Calculated properties

Calculations on nickel(IV) oxide (space group Fd-3m, cubic) (temperature: 300, mass of: O, mass: 32.0) with Boltzmann equation in r2SCAN+U, with O's mass set to 32 yield a share of the lattice thermal conductivity that is tunnelling between modes at 300 K by the Boltzmann equation in r2SCAN+U, with one element's mass changed of 1.00 %, a share of the heat-carrying phonons' scattering that is by four-phonon collisions at 300 K by the Boltzmann equation in r2SCAN+U, with one element's mass changed of 2.0 %, a free path beyond which half of the heat is carried at 300 K by the Boltzmann equation in r2SCAN+U, with one element's mass changed of 141.0 nm, a lattice thermal conductivity along a at 300 K by the Boltzmann equation in r2SCAN+U, with one element's mass changed of 62.78 W/(m K), a lattice thermal conductivity along b at 300 K by the Boltzmann equation in r2SCAN+U, with one element's mass changed of 62.78 W/(m K) and a lattice thermal conductivity along c at 300 K by the Boltzmann equation in r2SCAN+U, with one element's mass changed of 62.78 W/(m K). Calculations on GeSe (space group R-3m) (carriers: holes) with HSE06 with spin-orbit coupling where it matters, averaged at 300 K, over all directions yield a mean hole mass in HSE06 of 0.49 mₑ. Calculations on Lu2Si2O7 (space group C2/m) (temperature: 300) with r²SCAN yield a lattice thermal conductivity in its best direction at 300 K by the Boltzmann equation in r2SCAN of 11.10 W/(m K), a mean lattice thermal conductivity with one isotope of each element at 300 K by the Boltzmann equation in r2SCAN of 9.03 W/(m K), a share of the heat-carrying phonons' scattering that is by four-phonon collisions at 300 K by the Boltzmann equation in r2SCAN of 12.8 %, a free path beyond which half of the heat is carried at 300 K by the Boltzmann equation in r2SCAN of 64.2 nm, a lattice thermal conductivity along a at 300 K by the Boltzmann equation in r2SCAN of 10.73 W/(m K) and a lattice thermal conductivity along b at 300 K by the Boltzmann equation in r2SCAN of 6.87 W/(m K). Experiment gives Lu2Si2O7 (C2/m) a thermal conductivity of 4.4 W/(m K) (295 K). Calculations on ordered Ga0.75Al0.25N (space group Pmn2_1, orthorhombic) (temperature: 300) with Boltzmann equation in PET-MAD, on a structure that the potential relaxed and DFT didn't yield a share of the lattice thermal conductivity that is tunnelling between modes at 300 K by the Boltzmann equation in a learned potential of 0.15 %, a share of the heat-carrying phonons' scattering that is by four-phonon collisions at 300 K by the Boltzmann equation in a learned potential of 2.9 %, a free path beyond which half of the heat is carried at 300 K by the Boltzmann equation in a learned potential of 569.9 nm, a lattice thermal conductivity along a at 300 K by the Boltzmann equation in a learned potential of 117.81 W/(m K), a lattice thermal conductivity along b at 300 K by the Boltzmann equation in a learned potential of 122.90 W/(m K) and a lattice thermal conductivity along c at 300 K by the Boltzmann equation in a learned potential of 126.99 W/(m K).